tetragonal Bi₂BrLaO₄ in P4/mmm by HSE06 (remark: without LO-TO splitting) => highest Γ-point phonon frequency 524 1/cm
hexagonal GaTe in P6₃/mmc by rVV10 (remark: without LO-TO splitting) => highest Γ-point phonon frequency 265 1/cm [observed: GaTe (P63/mmc): highest zone-centre phonon = 287.1 cm⁻¹ (film, micro-Raman)]
rhombohedral LaOPZn in R3̄m, uniaxial strain ε = -1.5% along [112̄0] by MACE-MPA-0 (machine-learned potential) (remark: without LO-TO splitting) => highest Γ-point phonon frequency 392 1/cm
tetragonal Ru₂TiY in P4/mmm by PET-OMat-S (machine-learned potential) (remark: without LO-TO splitting) => highest Γ-point phonon frequency 289 1/cm
antiperovskite InNTi₃ by HSE06 (remark: without LO-TO splitting) => highest Γ-point phonon frequency 586 1/cm
cubic AlCoNbNi in F4̄3m, at 6 GPa by HSE06 (remark: doubtful; without LO-TO splitting) => highest Γ-point phonon frequency 320 1/cm
orthorhombic Al₅RuTi₂ in Cmmm by PBEsol (remark: without LO-TO splitting) => highest Γ-point phonon frequency 373 1/cm
rhombohedral Al₅As₄Ga₂Sb₃ in R3m by MACE-MPA-0 (machine-learned potential) (remark: without LO-TO splitting) => highest Γ-point phonon frequency 342 1/cm
orthorhombic AlCaS₄Tl in Cmcm by PET-MAD-S 1.6 (machine-learned potential) (remark: without LO-TO splitting) => highest Γ-point phonon frequency 470 1/cm
rhombohedral AsInTeZn in R3m by PET-OMAD-S (machine-learned potential) (remark: without LO-TO splitting) => highest Γ-point phonon frequency 223 1/cm
antifluorite Mg2Ge in Fm-3m by r2SCAN (remark: without LO-TO splitting) => highest Γ-point phonon frequency 262 1/cm
orthorhombic AlCoIrTa in Pmmm, at the lattice parameters of TaRuIrAl by HSE06 (remark: doubtful; without LO-TO splitting) => highest Γ-point phonon frequency 316 1/cm